First-principles data

Compound & Symmetry & System & Functional & Remark & Result & expt. \\
\hline
RhSn & No. 198 & (001) facet, 10.3 Å thin film & r²SCAN & - & work function 4.45 eV & - \\
MgZnSe2 & R-3m & - & MACE-MPA-0 (machine-learned potential) & - & bulk modulus K 67 GPa & - \\
body-centered tetragonal indium & - & (101) facet, 11.1 Å thin film & GGA-PBE & - & DOS within ~0.2 eV of E$_F$ 0.450 states/eV per atom & - \\
indium tantalate & No. 65 & biaxially strained by +2% in the (100) plane (tetragonal {110}) & GGA-PBE & - & lattice parameter a 6.782 Å; b-axis lattice constant 7.239 Å; unit cell dimension c 3.229 Å & - \\
SiSn & No. 25 & (100) facet, 6.3-Å-thick slab passivated with hydrogen & GGA-PBEsol & - & surface energy referenced to the bulk and molecular H$_2$ 0.259 J/m² & - \\
K2MoCl6 & Fm-3m & (111) surface, 5.6 Å film & revPBE & - & DOS within ~0.2 eV of E$_F$ 0.660 states/eV per atom; spin polarization near E$_F$ 100 %; maximum local spin moment 1.684 μB & - \\
LiAsSe2 & C2/m & (110) surface, 21.6 Å film & PBE+D4 & doubtful: it includes the strain energy of another functional's geometry & surface energy γ 0.27 J/m² & - \\
Ti4Pt3NiSi8 & Pm & neutral Si vacancy (next to 4 Pt and 2 Ti), 32-atom cell & GGA-PBEsol & - & DOS within ~0.4 eV of E$_F$ 0.618 states/eV per atom & - \\
antifluorite magnesium plumbide & - & (111) facet, 12.0 Å thin film & PW91 & doubtful: it includes the strain energy of another functional's geometry & surface energy γ 0.39 J/m² & - \\
Cd4SSeTe2 & R3m & Te-site Sb (site 2 of 2), 1 in 8 & AM05 & doubtful: the moment doesn't fit the electron count, so bands are partly filled on this k-mesh & total magnetic moment per cell 0.575 μB; maximum local spin moment 0.230 μB & - \\
Sn$_2$S$_3$Se & No. 26 & sheet, 1-layer-thick film & PBE+D3 & doubtful & E$_{vac}$ − E$_{CBM}$ 5.14 eV & - \\
SrPbHfTiO$_6$ & No. 82 & - & GGA-PBE & - & highest Γ-point phonon frequency of the simulation cell 784.6 1/cm & - \\
iridium & - & (111) film, approximately 11 Å thick, with Ru on the outermost Ir sites & RPBE & - & DOS within ~0.2 eV of E$_F$ 1.189 states/eV per atom & - \\
LiIrGa$_2$ & No. 139 & ε$_{biaxial}$ = +1.5%, strain plane (001) & SCAN & - & DOS within ~0.4 eV of E$_F$ 0.364 states/eV per atom & - \\
alpha-cristobalite-like CO2 & P41212 & B substituting for C, 25% B & PBE+D3(BJ) & - & total magnetic moment per cell 0.948 μB; maximum local spin moment 0.091 μB & - \\
AuInSn$_2$ & No. 123 & - & GGA-PBEsol & doubtful & mean Fermi velocity ⟨v$_F$⟩ 8.678 10⁵ m/s & - \\
HfZr5N6 & C2/m & (010) surface, 4.8 Å film & GGA-PBE & - & DOS within ~0.2 eV of E$_F$ 0.651 states/eV per atom & - \\
MnFeAlGaF$_{10}$ & No. 8 & - & PBE+U & doubtful: it includes the strain energy of another functional's geometry & ΔE$_{mix}$ vs. C2/m MnFeGa$_2$F$_{10}$ and C2/m MnFeAl$_2$F$_{10}$ 4.013 meV atom⁻¹ & - \\
TaNbCN & No. 25 & substitutional tungsten on the niobium site ($\mathrm{W_{Nb}}$), 1 out of 8 & GGA-PBE & - & substitution energy 0.66 eV & - \\
6R-CaSi2 & R-3m & Sc substituting for Ca, 12.5% Sc & vdW-DF-C09 & - & DOS within ~0.4 eV of E$_F$ 0.242 states/eV per atom & - \\
VSiC$_2$ & No. 160 & (11-20) facet, 6.2 Å thin film & GGA-PBEsol & - & work function 4.58 eV & - \\
MgZn$_4$S$_5$ & No. 44 & - & GGA-PBEsol & - & polycrystalline shear wave velocity 2.827 km/s; θ$_D$^el 348.2 K & - \\
Nb$_2$W$_3$ & No. 69 & neutral tungsten-site vacancy ($\mathrm{V_{W}}$) (8-fold site), Nb-rich case, periodic cell with 35 atoms & MACE-MPA-0 (machine-learned potential) & - & energy of formation 3.65 eV & - \\
GeAsSe & No. 52 & - & LDA & - & volume 23.9 Å³ per atom & volume = 24.94 Å³/atom (diffraction) \\